PET-OMat-S (machine-learned potential) gives HfWSi [Fmmm] a G$_H$ of 102.8 GPa, a Young's modulus E in the Hill approximation of 261.6 GPa, a Poisson's ratio (Hill) of 0.273, a polycrystalline longitudinal sound velocity of 4.971 km s⁻¹, an isotropic aggregate V$_S$ of 2.778 km s⁻¹ and a Debye temperature (elastic) of 363.6 K.
HISS predicts that Mg$_5$S$_4$Te [I$\bar{4}$m2, tetragonal] (+2.25% isotropic strain within the (001) plane) has a theoretical minimum direct band gap of 3.381 eV, an E(ε) − E(0) of 3.438 meV/atom and an average of the two in-plane principal stresses (tension taken as positive) of 0.973 GPa.
HSE gives CZTS [I$\bar{4}$, tetragonal] (+1.2% isotropic strain within the (001) plane) a cell volume per atom of 20.4 Å^3/atom. When unstrained Cu2ZnSnS4 (I-4) is measured, the volume is 20.02 Å³/atom (293 K, diffraction).
DFT-LDA gives chalcopyrite copper aluminum diselenide a cell volume per atom of 20.7 Å^3/atom. Experiment gives it a volume of 21.54 Å³/atom (diffraction).
r²SCAN predicts that InZn$_2$Sc$_3$ [P4/mmm, tetragonal] has an enthalpy of formation of -0.47 eV/atom.
r2SCAN+SOC gives Al$_2$InZn$_2$ [I4/mmm, tetragonal] a cell volume per atom of 18.3 Å^3/atom.
r²SCAN predicts that BeRbAs [P$\bar{6}$m2, hexagonal] has an enthalpy of formation of -0.49 eV/atom.
r2SCAN+SOC predicts that CdCu$_2$SiSeTe$_3$ [Cm, monoclinic] (-3% strain applied along the [100] axis) has a cell volume per atom of 26.2 Å^3/atom.
GGA-PBEsol gives CuNi2InSb [P3m1] a basal-plane resistivity scaling figure of merit (ρ$_{0λ}$) of 10.91 10⁻¹⁶ Ω m², a ρ × λ parallel to the c axis of 22.24 10⁻¹⁶ Ω m², a Poisson's ratio (Hill) of 0.323, a polycrystalline longitudinal sound velocity of 4.748 km s⁻¹, an isotropic aggregate V$_S$ of 2.430 km s⁻¹ and a Debye temperature (elastic) of 324.7 K.
r2SCAN-L gives AlGa$_3$Ca [I4mm, tetragonal] (at 2 gigapascals) a theoretical electronic band gap of 0.00 eV.
SevenNet-l3i5 (machine-learned potential) gives NbW$_3$ [Ama2, orthorhombic] a cell volume per atom of 16.8 Å^3/atom.
HSE gives MnTiBa$_2$Se$_6$ [P$\bar{3}$m1, trigonal] (+2.25% equibiaxial strain in (0001), other strain components zero) (remark: not the ground state) a theoretical electronic band gap of 0.00 eV.
HSE gives CuIrAg$_4$ [I422, tetragonal] a theoretical electronic band gap of 0.00 eV.
r2SCAN+D3(BJ)-ATM predicts that GaLuF$_6$ [R$\bar{3}$, rhombohedral] has a lowest q = 0 optical phonon frequency ν$_{opt}$ (minus sign if imaginary) of 118.0 cm-1, an ε$_∞$ (isotropic average) of 2.154, a n$_∞$ (orientational average) of 1.468 and a refractive index difference n$_e$ − n$_o$ of 0.011.
r2SCAN-L predicts that Al$_3$PAs$_2$ [P3m1, trigonal] (-1% strain applied along the [1$\bar{1}$00] axis) has an E(ε) − E(0) of 0.662 meV/atom and a uniaxial tensile stress (negative in compression) of -1.186 GPa.
PET-OMat-S (machine-learned potential) predicts that HfAuIn [F-43m] (+2% biaxial strain in the (001) plane) has a cell volume per atom of 22.9 Å^3/atom.
GGA-PBEsol predicts that Mn$_2$CaP$_2$ [P$\bar{3}$m1, trigonal] (-1.5% strain applied along the [0001] axis) has a magnetic moment of 0.65 μB/atom.
r²SCAN gives PbSi3C3Sn [Pm] (remark: doubtful: two programs disagree under PBEsol) a c of 6.459 Å, a conventional-cell β of 90.69 deg and an average nearest-neighbor distance at the 4-coordinate Pb site of 2.677 Å.
PET-OMat-S (machine-learned potential) predicts that AlGaBa$_2$ [R3m, rhombohedral] has an enthalpy of formation of -0.29 eV/atom.
GGA-PBEsol gives VZr$_3$Ta$_2$N$_6$ [P$\bar{6}$m2, hexagonal] a bulk resistivity at room temperature of 64.0 μΩ·cm.
SevenNet-0 (machine-learned potential) predicts that La$_2$B$_2$O$_4$SeS [Cm, monoclinic] has a lowest q = 0 optical phonon frequency ν$_{opt}$ (minus sign if imaginary) of 57.65 cm-1.
PET-OMat-S (machine-learned potential) gives Zn$_2$Pt$_3$Mo [P4/mmm, tetragonal] a cell volume per atom of 14.9 Å^3/atom.
DFT-LDA gives InRb$_5$C$_2$O$_6$F$_2$ [Pm, monoclinic] a theoretical minimum direct band gap of 3.517 eV.
vdW-DF-cx gives 1T-manganese diselenide (remark: without LO-TO splitting) a highest phonon wavenumber at q = 0 (without LO–TO splitting) of 284 cm-1.